Calculations on the AlGa3SeTe5(010) surface (Cm) (film thickness 6.2 Å) with DFT-r2SCAN yield a surface energy per unit area of 0.36 J/m².
With PBEsol+D3, we obtain for the AlLaO3(001) surface (C2/c) (film thickness 11.3 Å) a calculated direct band gap of 3.580 eV. In experiments on bulk AlLaO3 (R-3c), the band gap is 5.6 eV (single crystal, optical measurement).
Calculations on substitutional Si on the Ga site (site 3 of 4) in Al3Ga4N5P2 (Cm) (site fraction 1/8) with DFT-HSE06 yield a calculated occupied-unoccupied gap of 0.000 eV.
With rVV10, we obtain for NiCO5 (P1) (remark: without LO-TO splitting) a highest phonon wavenumber at q = 0 (without LO–TO splitting) of 1431 1/cm.
Calculations on substitutional Bi on the Si site in SnZn2SiN4 (Pmn21) (site fraction 1/4) with MS-B86bl (remark: doubtful: it includes the strain energy of another functional's geometry) yield a substitutional energy of 6.41 eV.
Calculations on Se substituting for Zn in ilmenite-type ZnGeO3 (R-3) (1 in 8) with HISS yield a calculated occupied-unoccupied gap of 3.357 eV.
With DFT-PBEsol, we obtain for Zn6Se5Te (P31m) an effective mass of electrons of 0.10 m_e.
Calculations on neutral Se on the S site (site 5 of 5) in SnPb5S5Se (Pm) (supercell size: 24 atoms, reference: pure elements) with DFT-PBEsol yield a defect formation enthalpy ΔHf of 0.07 eV.